First-principles data

Compound	Space group	Case	Method	Remark	Result	experimental value
Cd2SiO4	Pbam, orthorhombic	-	HISS	-	calculated E_gap 3.86 eV	-
Al5As4Sb	R3m	-	DFT (r2SCAN)	doubtful: two programs disagree under PBEsol	unit-cell parameter c 50.11 angstrom	-
NbTiSiGe3	C2	-	DFT (PBEsol)	without LO-TO splitting	highest optical phonon frequency at Γ 352 1/cm	-
tetragonal BaO2	-	uniaxial strain ε = -0.75% along [110]	DFT (LDA)	-	total energy per atom referenced to zero strain 0.526 meV per atom; stress along the uniaxial loading direction (positive for tension) -1.452 GPa	-
CsScCdF6	P312, trigonal	-	DFT (PBEsol)	-	CBM effective mass 0.69 m0	-
HfCu2Al	P6_3/mmc, hexagonal	constrained to the TiCu2Al lattice	DFT (PBEsol)	-	D(E) averaged from about 0.2 eV below to about 0.2 eV above EF 0.293 states/eV per atom	-
Zn2SnPbSb4	I-4, tetragonal	-	SevenNet-l3i5 (machine-learned potential)	-	Hill shear modulus 9.34 GPa; VRH Young's modulus 26.00 GPa; Γ-point frequency of the computational cell's topmost phonon branch 176.0 1/cm; E_mix (ref. ZnSnSb2 and ZnPbSb2, both I-42d) -14.27 meV per atom; Hill-averaged Poisson ratio 0.391; polycrystalline longitudinal sound velocity 2.991 km/s	-
Ti6GaAs2	P-62m, hexagonal	-	DFT (r2SCAN)	-	heat of formation -0.79 eV atom⁻¹	-
MgZnSeS	P1	-1.2% biaxial strain in the (001) plane	DFT (LDA)	-	total energy per atom referenced to zero strain 1.682 meV per atom; mean in-plane stress σ∥ (positive = tensile) -1.026 GPa	-
ScLa2Y	I-4m2, tetragonal	-	PET-MAD-S 1.6 (machine-learned potential)	without LO-TO splitting	highest optical phonon frequency at Γ 141 1/cm	-
InAlSe3	R32	-	DFT (PBEsol)	-	elastic modulus C44 21.68 GPa; Hill-averaged Poisson ratio 0.337; polycrystalline longitudinal sound velocity 4.407 km/s; polycrystalline transverse sound velocity 2.184 km/s; Debye characteristic temperature from elastic data 257.2 K	-
ordered Sn0.5Si0.5O2	Cmmm, orthorhombic	uniaxial strain ε = +2% along [001]	DFT (r2SCAN)	-	unit-cell parameter a 6.200 angstrom; b lattice parameter 6.407 angstrom; unit-cell parameter c 3.009 angstrom; D_calc 5.856 g/cc; mean NN distance 1.837 angstrom; d_min(O–first shell) 1.740 angstrom	-
Mg2AsI	R3m, rhombohedral	-	MACE-MPA-0 (machine-learned potential)	-	V/N 29.2 Å³/atom	-
Ag4Cd	Immm, orthorhombic	constrained to the Ag4Zn lattice	DFT (LDA)	-	D(E) averaged from about 0.2 eV below to about 0.2 eV above EF 0.269 states/eV per atom	-
ordered Ge0.3Si0.7	Imm2, orthorhombic	uniaxial strain ε = +1% along [010]	hybrid DFT (HSE06)	without LO-TO splitting	highest optical phonon frequency at Γ 509 1/cm	Ge0.3Si0.7 (alloy, Fd-3m): highest zone-centre phonon 499 cm⁻¹ (film, Raman)
Zr3Pb	P63/mmc	on the lattice of Zr3Ga	PET-OMAD-S (machine-learned potential)	-	lowest optical-branch frequency at the BZ center (negative for an imaginary mode) 50.44 1/cm	-
BaAg2GaGe	I4mm, tetragonal	-	DFT (LDA)	-	D(E) averaged from about 0.2 eV below to about 0.2 eV above EF 0.398 states/eV per atom	-
YAg2GaSi	Cmcm	-	BEEF-vdW	-	calculated E_gap 0.00 eV	-
HfS2	Pbcn	-	PET-OMAD-S (machine-learned potential)	-	heat of formation -1.50 eV atom⁻¹	-
TiAl	P4/mmm, tetragonal	constrained to the MnAl lattice	DFT (r2SCAN)	-	D(E) averaged from about 0.2 eV below to about 0.2 eV above EF 0.789 states/eV per atom; average electron speed at the Fermi level 3.587 10⁵ m/s	-
Ni5Ag	Cmmm, orthorhombic	-	DFT (LDA)	-	calculated E_gap 0.00 eV	-
TiSnS2Se2	Pm, monoclinic	pressure: 4 GPa	r²SCAN+D3(BJ)	-	V/N 20.8 Å³/atom	-
YScNb2O8	P2	-	DFT (r2SCAN)	-	heat of formation -3.39 eV atom⁻¹	-
Mn3Co4Ge	I4/mmm, tetragonal	+0.8% (100) biaxial strain	DFT (PBEsol)	-	lowest optical-branch frequency at the BZ center (negative for an imaginary mode) 167.7 1/cm	-